formula  space group  functional  polycrystalline shear modulus G [GPa]  Young's modulus of a randomly oriented polycrystal [GPa]  isotropic transverse contraction ratio  C11 [GPa]  C12 [GPa]  C13 [GPa]  experiment
CaFeSi2O6  C2/c  BLYP  50.1  128  0.276  190  72.0  50.9  shear modulus 61 GPa (hedenbergite, single crystal, 298 K, isotropic average)
cubic scandium oxide  Ia-3  r2SCAN meta-GGA  86.8  225  0.294  288  130  130  shear modulus 90 GPa (cubic, 293 K), Young's modulus 227.6 GPa (sonic resonance), Poisson's ratio 0.288 (polycrystal, 99.8% dense, ultrasonic pulse-echo)
nickel orthosilicate spinel  -  BEEF-vdW  86.0  224  0.301  306  129  129  shear modulus 106 GPa (spinel, single crystal, 298 K), C11 366 GPa (spinel, single crystal, 298 K), C12 155 GPa (spinel, single crystal, 298 K); Ni2SiO4 (olivine, Pnma): Poisson's ratio 0.29 (single crystal, 298 K, Hill average of single-crystal constants, Brillouin scattering)
hcp ruthenium  P63/mmc  revPBE+D3  221  545  0.236  633  199  181  shear modulus 172.7 GPa, Young's modulus 430 GPa, Poisson's ratio 0.25 (hcp), C11 576.3 GPa (hexagonal, single crystal, 293 K, ultrasonic), C12 188 GPa (hcp, 300 K), C13 168 GPa
CeVO4  I41/amd  BLYP  38.5  101  0.309  160  17.4  56.1  -
γ-Ge3N4  Fd-3m  DFT (PBEsol)  167  405  0.211  378  161  161  shear modulus 188 GPa (laser ultrasonics)
orthorhombic zinc monoantimonide  Pbca  DFT (PBEsol)  31.7  80.1  0.264  98.2  35.0  35.4  shear modulus 32.2 GPa (at 300 K, from ultrasonic elastic constants), Young's modulus 80.6 GPa (single crystal, 300 K, Hill average of ultrasonic elastic constants), Poisson's ratio 0.253 (single crystal, 300 K, Hill average of ultrasonic elastic constants)
tetragonal calcium tungstate  -  PBE+D3  35.2  91.9  0.305  142  61.0  45.8  shear modulus 37 GPa, Young's modulus 96 GPa, Poisson's ratio 0.299 (tetragonal, 293 K, Hill average of measured adiabatic single-crystal elastic constants), C11 146 GPa (tetragonal, single crystal, 298 K), C12 62.6 GPa (tetragonal, single crystal, 298 K), C13 41 GPa (scheelite, single crystal, 298 K)
indium vanadate  Cmcm  BLYP  39.6  101  0.276  181  59.2  59.7  -
rock-salt ytterbium monoselenide  Fm-3m  revTPSS  44.1  106  0.203  162  8.3  8.3  -
zirconium tungstate  P213  DFT (PBEsol)  30.4  82.7  0.359  150  71.7  71.7  C11 161.8 GPa (0 K, resonant ultrasound), C12 75.5 GPa (0 K, resonant ultrasound)
chalcopyrite cadmium tin arsenide  -  DFT-LDA  25.9  67.8  0.310  81.7  48.6  48.5  Young's modulus 75 GPa